PBE+D3(BJ) run on Mo1 Re1 S2 Te2 in No. 156 finished: density of states within about 0.2 eV of the Fermi level = 0.468 states/eV per atom, Drude plasma energy (mean over directions) = 2.071 eV, Drude plasma energy (in the basal plane) = 2.501 eV, Drude plasma energy (along c) = 0.590 eV, resistivity times mean free path, ρλ (mean over directions) = 30.52 10⁻¹⁶ Ω m², resistivity times mean free path, ρλ (in the basal plane) = 20.98 10⁻¹⁶ Ω m²
MACE-MPA-0+D3(BJ) (machine-learned potential) run on Li2BiNbO6 in R-3 (remark: without LO-TO splitting) finished: highest zone-center phonon = 730 cm-1
GGA-PBE run on Ge1 N8 Si5 in No. 6, -3% (001) biaxial strain finished: longest distance from Si to its first shell of neighbours = 1.762 Å, strain normal to the (001) plane = 2.135 %
rev-vdW-DF2 run on HfPtSe4 in C2/m, -1% biaxial strain in the (100) plane finished: energy relative to the unstrained cell = 1.675 meV/atom, mean in-plane stress, positive in tension = -1.109 GPa
GGA-PBEsol run on S8 Sn1 Ta3, isolated sheet (remark: doubtful) finished: density of states within about 0.2 eV of the Fermi level = 0.451 states/eV per atom
r2SCAN+rVV10 run on AlBN2 in Cm, +0.5% biaxial strain in the (001) plane finished: electron effective mass = 0.76 m_e
r²SCAN run on NiAs-type AuSn, +1% (101̄0) biaxial strain finished: volume = 23.1 Å³/atom [measured: unstrained AuSn (P63/mmc): volume 22.35 Å³/atom (diffraction)]
LDA run on O6 Ru1 Sr2 Zr1 in No. 87, +4.5% (001) biaxial strain finished: magnetic moment = 0.19 μB/atom
HSE06@PBE run on Ba2 Hf2 O5 S1 in No. 139 finished: calculated smallest direct gap = 3.457 eV
HSE06 run on Al4 As2 P1 Sb1 in No. 38, using the Ga₄PAs₂Sb cell parameters finished: calculated band gap = 1.39 eV
LAK run on Cu2 O6 Sn1 W1 in No. 148 (remark: doubtful) finished: hole mass (harmonic mean over directions) = 4.268 m_e
GGA-PBE run on Al2 Ga1 N3 in No. 156, +1% axial strain in the [0001] direction finished: electron effective mass = 0.23 m_e
PET-OMAD-S (machine-learned potential) run on C2 Nb1 Si1 in No. 156 finished: bulk modulus = 197 GPa
PET-OMAD-S (machine-learned potential) run on cubic diamond (carbon), under 6 GPa pressure finished: volume = 5.5 Å³/atom [measured: C (Fd-3m) at ambient pressure: volume 5.67 Å³/atom (323 K, diffraction)]
r2SCAN+D3(BJ) run on W2Mo2SSe7 in Pm, +4.5% biaxial strain in the (001) plane finished: calculated band gap = 0.42 eV
GGA-PBE run on Al2 Si1 in No. 164 finished: volume = 15.7 Å³/atom
GGA-PBEsol run on InGa4AlAs6 in P3m1 finished: formation energy = -0.28 eV/atom
LDA run on Al1 In1 Se1 Te1 in No. 156, +1.6% (0001) biaxial strain finished: calculated band gap = 0.25 eV
GW (G0W0 from PBEsol) run on Al1 B3 N4 in No. 215, +3% axial strain in the [111] direction finished: calculated smallest direct gap = 4.983 eV
revPBE run on Hf2 N3 Ru1 in No. 164 finished: density of states within about 0.4 eV of the Fermi level = 0.214 states/eV per atom
GGA-PBE run on gallium nitride finished: elastic constant C33 = 356.4 GPa, elastic constant C44 = 89.45 GPa, Poisson's ratio (Hill average) = 0.246, Vickers hardness (empirical estimate) = 15.78 GPa, longitudinal speed of sound in a polycrystal = 7.245 km/s, transverse speed of sound in a polycrystal = 4.204 km/s [measured: C33 398 GPa (wurtzite, single crystal, bulk), C44 105 GPa (wurtzite), Poisson's ratio 0.183 (298 K), nanoindentation hardness 15.5 GPa (wurtzite, 300 K), longitudinal speed of sound 8 km/s (wurtzite), transverse speed of sound 4.444 km/s (single crystal, average of measured single-crystal elastic constants)]
PBE+U run on Co1 F6 O4 Zr3 in No. 225 finished: largest spin moment on one atom = 2.790 μB
GGA-PBE run on Cu6MnO8 in R-3m, on the lattice of Ni6MnO8 (remark: doubtful) finished: largest spin moment on one atom = 2.381 μB
GGA-PBE run on Al1 In1 N2 in No. 156, under 15 GPa pressure finished: calculated smallest direct gap = 1.202 eV [measured: Al0.5In0.5N (alloy, wurtzite, P63mc): optical gap 2.56 eV (film, sputtered on sapphire, degenerate n-type 10^20-10^21 cm-3, Burstein-Moss shifted)]